{"formula": "Hf2NbB6", "sg": "P6/mmm", "xc": "r2SCAN-L", "average volume per atom [A^3/atom]": 9.7}
{"formula": "CsLaS2", "sg": "P63/mmc", "xc": "HSE12s", "calculated min. direct gap [eV]": 3.558}
{"formula": "trigonal HfPt4Se7Te3", "sg": "No. 156", "case": "lattice fixed to that of HfSn4Se7Te3", "xc": "rev-vdW-DF2", "average DOS within approximately ±0.4 eV of the Fermi level [states/eV per atom]": 0.313}
{"formula": "tetragonal LaMnNSi", "sg": "No. 129", "case": "collinear AFM, moments changing sign from one (110) plane to the next", "xc": "HSE12", "net magnetic moment μ [Bohr magnetons per atom]": 0.00}
{"formula": "tetragonal AlLiSe4Zn2", "sg": "No. 82", "xc": "r2SCAN+D3(BJ)", "average volume per atom [A^3/atom]": 22.3}
{"formula": "monoclinic AgAu3Mg2Zn10", "sg": "No. 8", "xc": "PET-MAD-S 1.6 (machine-learned potential)", "enthalpy of formation [eV atom⁻¹]": -0.19}
{"formula": "trigonal CsKNaP", "sg": "No. 164", "xc": "r2SCAN", "G_Hill [GPa]": 8.52, "isotropic Young's modulus in the Voigt–Reuss–Hill (VRH) scheme [GPa]": 20.74, "second-order elastic constant C11 [GPa]": 34.19, "second-order elastic constant C12 [GPa]": 10.56, "second-order elastic constant C13 [GPa]": 8.35}
{"formula": "RuNi12Ga3", "sg": "P4/mmm", "xc": "MACE-MPA-0 (machine-learned potential)", "second-order elastic constant C44 [GPa]": 114.6, "Poisson's ratio ν_H in the Hill approximation": 0.304, "polycrystalline P-wave velocity [km s⁻¹]": 5.684, "isotropic aggregate V_S [km s⁻¹]": 3.014, "Debye temperature from elastic constants [K]": 443.9}
{"formula": "triclinic C14H4I6N4", "sg": "No. 2", "xc": "DD-RSH-CAM", "calculated min. direct gap [eV]": 3.473}
{"formula": "rhombohedral Ni3PdSc4", "sg": "No. 166", "case": "(0001) biaxial strain, ε = -1%", "xc": "r2SCAN", "unit-cell parameter a [Å]": 4.468, "c-axis lattice parameter [Å]": 22.33, "ρ [g/cm3]": 5.968, "average nearest-neighbor distance [Å]": 2.726, "smallest first-neighbour distance of nickel [Å]": 2.719, "d_max from Ni to its first coordination shell [Å]": 3.185}
{"formula": "monoclinic ordered In0.5Al0.5P0.5Sb0.5", "sg": "No. 11", "xc": "PET-OMat-S (machine-learned potential)", "enthalpy of formation [eV atom⁻¹]": -0.09}
{"formula": "monoclinic AgCu2O10S2", "sg": "No. 12", "case": "-3% uniaxial strain parallel to [010]", "xc": "optPBE-vdW", "calculated band gap [eV]": 0.00}
{"formula": "monoclinic C6H14O5", "sg": "No. 5", "experiment": "volume 7.92 Å³/atom (296 K, diffraction)", "xc": "r2SCAN+D3(BJ)", "remark": "doubtful", "average volume per atom [A^3/atom]": 7.5}
{"formula": "octafluoronaphthalene (C10F8)", "case": "external pressure of 0.5 GPa", "xc": "r2SCAN+D3(BJ)", "remark": "doubtful: two programs disagree under rVV10", "c-axis lattice parameter [Å]": 8.551, "change in cell volume [%]": -4.196}
{"formula": "monoclinic O9Pb3SnTi2", "sg": "No. 8", "case": "-3% uniaxial strain parallel to [001]", "xc": "revTPSS", "electron effective mass m* [m_0]": 1.31}
{"formula": "orthorhombic CH4N2O", "sg": "No. 18", "case": "external pressure of 1 GPa", "xc": "PET-MAD-S 1.6+D3(BJ) (machine-learned potential)", "average volume per atom [A^3/atom]": 7.6}
{"formula": "trigonal ordered Hf0.5Zr0.5Co2", "sg": "No. 164", "xc": "PBEsol+DMFT", "largest screened d-shell local moment in the paramagnetic phase [μB]": 0.322, "maximum equal-time d-shell moment [μB]": 1.502, "effective mass enhancement": 1.520}
{"formula": "tetragonal NiPt2Sn", "sg": "No. 123", "xc": "HSE06", "second-order elastic constant C13 [GPa]": 168.5, "second-order elastic constant C33 [GPa]": 305.6, "second-order elastic constant C44 [GPa]": 82.95, "Poisson's ratio ν_H in the Hill approximation": 0.329, "polycrystalline P-wave velocity [km s⁻¹]": 4.526, "isotropic aggregate V_S [km s⁻¹]": 2.288}
{"formula": "rhombohedral potassium hexafluoroiridate(V)", "sg": "No. 166", "xc": "SevenNet-0 (machine-learned potential)", "second-order elastic constant C44 [GPa]": 4.65, "Poisson's ratio ν_H in the Hill approximation": 0.403, "polycrystalline P-wave velocity [km s⁻¹]": 2.176, "isotropic aggregate V_S [km s⁻¹]": 0.876, "Debye temperature from elastic constants [K]": 116.9}
{"formula": "Ni2Ru7", "sg": "Immm", "xc": "HISS", "average DOS within approximately ±0.2 eV of the Fermi level [states/eV per atom]": 0.789}
{"formula": "Pd5P", "sg": "C2/m", "case": "on the lattice of Pd5As", "xc": "PBEsol", "average nearest-neighbor distance [Å]": 2.414, "mean bond length between the P site and its 8 nearest neighbours [Å]": 2.467}
{"formula": "monoclinic C2CrHfN2Ti2", "sg": "No. 8", "case": "ordered, space group Cm, 58% unlike pairs", "xc": "PET-OMat-S (machine-learned potential)", "E_rel (reference: Cm ordering, 29% unlike pairs) [meV atom⁻¹]": 5.067}
{"formula": "Na8Mo2N4SO3", "sg": "P1", "case": "at 2.5 GPa", "xc": "HSE06", "calculated band gap [eV]": 3.54}
{"formula": "orthorhombic Ga2LaZn4", "sg": "No. 65", "case": "external pressure of 5 GPa", "xc": "r2SCAN", "Debye temperature from elastic constants [K]": 334.2}